CdI2-type Te2Ti, nanosheet, 2 layers by PBE+D3(BJ) → workfunction 4.8 eV [measured: Te2Ti (1T-CdI2 type, P-3m1): work function 5.5 eV ((001) face, very-low-energy electron diffraction)]
rhombohedral Bi8PdPt3 in R-3, (0001) facet, 11.7 Å film by PBE → workfunction 4.0 eV
orthorhombic AlMo3 in Immm, (0 1 0) facet, 6.6 Å film by r2SCAN → workfunction 4.9 eV
orthorhombic NiRuSi2 in Pmn21, (1 0 0) facet, 9.0 Å film by r2SCAN → workfunction 4.7 eV
orthorhombic CMo2NTi2 in Imm2, (1 0 0) facet, 4.2 Å film by PBE → workfunction 3.8 eV
hcp Cu in P63/mmc, (0001) facet, 6.4 Å film by PBE+D3(BJ) → workfunction 4.8 eV [measured: Cu (fcc, Fm-3m): work function 4.65 eV (polycrystal, photoelectric)]
W in Pm-3n, (111) surface, 5.5 Å film by PBE → workfunction 4.3 eV [measured: W (Im-3m): work function 4.3 eV (single crystal, (111) face, thermionic emission)]
tetragonal N2NaYZn in I4mm, (1 0 0) facet, 5.3 Å film by PBE → workfunction 3.4 eV
B2 MnNi, (1 1 0) facet, 10.1 Å film by PBEsol → workfunction 4.7 eV
trigonal CSi3 in P3m1, (11-20) facet, 5.1 Å film by LDA → workfunction 5.2 eV
LiPdAgIn in F-43m, (110) surface, 6.8 Å film by PBEsol → workfunction 4.3 eV
MnP-type CrP in Pnma, (1 0 0) facet, 10.7 Å film by LDA (remark: doubtful) → workfunction 5.1 eV
Au in Fm-3m, (110) surface, 13.0 Å film by PBE → workfunction 4.9 eV [measured: work function 5.37 eV (fcc, (110) face)]
FeB-type TiSi in Pnma, (001) surface, 5.0 Å film by PBE → workfunction 4.1 eV
tetragonal Ru2TaTi in P4/mmm, (1 1 0) facet, 6.5 Å film by PBEsol → workfunction 4.7 eV
rutile VO2 in P42/mnm, (001) surface, 7.1 Å film by PBE → workfunction 4.8 eV [measured: VO2 (P21/c): work function 4.81 eV]